DFT results

At the HSE06 level, rock-salt AlN shows a calculated Eg of 6.07 eV. Experimentally, AlN (2H, P63mc) has a band gap of 6.2 eV (300 K).

According to vdW-DF, AgScO2 (space group I41/amd, #141) has a calculated Eg of 0.51 eV. As measured, AgScO2 (R-3m) has an optical gap of 3.8 eV (powder, diffuse reflectance).

According to LDA, AsTaTe4 (space group Cmmm, #65) (under 1 GPa pressure) has a calculated Eg of 0.00 eV.

According to PBEsol, Pb2SnHfO6 (space group R3m) has a calculated Eg of 2.93 eV.

According to HSE06, cubic WO3 (ε_biax = +1% in the (001) plane) has a calculated Eg of 1.51 eV. Measurements on unstrained WO3 (P21/c) find a band gap of 2.7 eV.

At the PBEsol0 level, Pb2TiSnO6 (space group P4mm, #99) (under uniaxial strain of +2% in the [110] direction) shows a calculated Eg of 2.96 eV.

At the HSE06@PBE level, InGa3Al2P6 (space group Pm, #6) (under uniaxial strain of +1% in the [010] direction) shows a calculated Eg of 2.24 eV.

According to optB88-vdW, HfVAsP (space group Imm2, #44) has a calculated Eg of 0.00 eV.

According to r²SCAN, Cs2LiSbI6 (space group Fm-3m, #225) (under 1.5 GPa pressure) has a calculated Eg of 1.91 eV.

At the HSE06@PBE level, W2MoO9 (space group P-3m1, #164) (under uniaxial strain of +3% in the [0001] direction) shows a calculated Eg of 1.90 eV.

At the LDA level, ordered PbTe0.5S0.5 (space group Fmmm, #69) shows a calculated Eg of 0.00 eV.

According to PBE, BaSr2MgGe2O8 (space group P-3m1) (-3% biaxial strain in the (0001) plane) has a calculated Eg of 3.87 eV.